Calculated properties

When Cs2GeCl2At2 [I4/mmm, no. 139] is calculated with HSE, the calculated minimum direct band gap is 2.256 eV and the harmonic average of the effective mass of holes over crystal directions is 0.558 mₑ.
When Ni5CoCu4Bi2 [Cm, no. 8] is calculated with r²SCAN (remark: doubtful: it relaxed to a cell whose proportions differ from the given one's by over 8%), the average volume per atom is 13 Å³ per atom.
When ScInTe2 [P-3m1, no. 164] is calculated with PET-MAD-S 1.6 (machine-learned potential), the second-order elastic constant C44 is 22.14 GPa, the Poisson's ratio νH in the Hill approximation is 0.221, the polycrystalline longitudinal elastic wave velocity vl is 3.199 km s⁻¹, the transverse wave speed cT in a polycrystalline solid is 1.914 km s⁻¹ and the Debye temperature derived from elastic moduli is 200.2 K.
We ran DD-RSH-CAM on scheelite-type LuVO4 [I41/a] (+0.8% biaxial strain in the (001) plane) and found that its calculated minimum direct band gap is 5.524 eV. In experiments on LuVO4 (I41/amd), the optical gap is 3.76 eV (at an unstated temperature, by optical absorption, on a single crystal).